Computed values

NiAgCu2 (space group P4/mmm) / PBEsol / B_0 166 GPa
InMgBi (space group P4/nmm) / PBEsol / B_0 35 GPa
c-boron nitride / PBEsol / B_0 385 GPa; vs experimental value: bulk modulus 400 GPa (zinc blende, Brillouin scattering)
cubic Zn₃CdS₄ (space group P4̄3m, No. 215) / PBEsol / B_0 75 GPa
cubic Li₈SeO₃ (space group Pm3̄m, No. 221) / PBE / B_0 58 GPa
fluorite-type ScH2 (space group Fm-3m) / PET-OMat-S (machine-learned potential) / B_0 94 GPa; vs experimental value: bulk modulus 114 GPa
cubic barium metal (space group Im3̄m, No. 229), under 3 GPa / LDA / B_0 17 GPa; vs experimental value: Ba (bcc, Im-3m) at ambient pressure: bulk modulus 10.3 GPa (298 K, annealed)
Mo3Al (space group Immm) / PET-OMat-S (machine-learned potential) / B_0 204 GPa
AlB2-type yttrium diboride (space group P6/mmm, No. 191) / PBEsol / B_0 173 GPa
half-Heusler MgCuSn / PET-OMAD-S (machine-learned potential) / B_0 67 GPa
face-centered cubic strontium / r2SCAN / B_0 12 GPa; vs experimental value: bulk modulus 11.61 GPa (fcc, 298 K, annealed)
AgInTe2 (space group I-42d) / PET-OMAD-S (machine-learned potential) / B_0 40 GPa; vs experimental value: bulk modulus 29.6 GPa (chalcopyrite)
rock-salt tin monoselenide / PBEsol / B_0 58 GPa; vs experimental value: SnSe (Pnma): bulk modulus 31 GPa (isothermal)
trigonal BaMg₂Sb₂ (space group P3̄m1, No. 164), at the lattice parameters of BaMg₂Bi₂ / PET-OMAD-S (machine-learned potential) / B_0 29 GPa
RhO2 (space group P42/mnm) / PBEsol / B_0 269 GPa
rock-salt PbTe (space group Fm-3m) / PBEsol / B_0 45 GPa; vs experimental value: bulk modulus 39.8 GPa
chalcopyrite copper gallium telluride (space group I4̄2d, No. 122) / PBEsol / B_0 56 GPa; vs experimental value: bulk modulus 51.5 GPa (from speeds of sound)
tetragonal InBN₂ (space group P4̄m2, No. 115), +0.5% (110) biaxial strain / PBEsol / B_0 215 GPa
B2 ScRu (space group Pm3̄m, No. 221) / PBEsol / B_0 156 GPa
rock-salt CaSe (space group Fm-3m), at 1.5 GPa / PBEsol / B_0 59 GPa; vs experimental value: CaSe (Fm-3m) at ambient pressure: bulk modulus 51 GPa
tetragonal Cs₂SnBr₂Cl₄ (space group I4/mmm, No. 139) / PET-OMat-S (machine-learned potential) / B_0 8 GPa
GaBAs2 (space group R3m), -1.5% biaxial strain in the (0001) plane / PBEsol / B_0 101 GPa
wurtzite zinc(II) oxide (space group P6₃mc, No. 186), -0.5% (0001) biaxial strain / PBEsol / B_0 150 GPa; vs experimental value: unstrained ZnO (wurtzite, P63mc): bulk modulus 142.6 GPa
half-Heusler lithium zinc phosphide / PBEsol / B_0 70 GPa
hexagonal TaWMoP₃ (space group P6̄, No. 174) / PBEsol / B_0 236 GPa
cubic Nb₄Fe₃RuSb₄ (space group P4̄3m, No. 215) / PBEsol / B_0 184 GPa
cubic rubidium selenide, +0.75% (001) biaxial strain / PBEsol / B_0 15 GPa
B2 cesium chloride / PBEsol / B_0 19 GPa; vs experimental value: bulk modulus 18.2 GPa (CsCl type, 300 K, adiabatic)
Pb2SSe (space group P3m1) / PBEsol / B_0 39 GPa
hawleyite (cadmium sulphide) / PBE / B_0 53 GPa; vs experimental value: CdS (hexagonal, P63mc): bulk modulus 61.4 GPa (single crystal, 293 K, Reuss value from single-crystal elastic constants)
WMoNSi (space group Pmm2) / PBEsol / B_0 270 GPa
trigonal WMoBSi (space group P3m1, No. 156) / PBEsol / B_0 256 GPa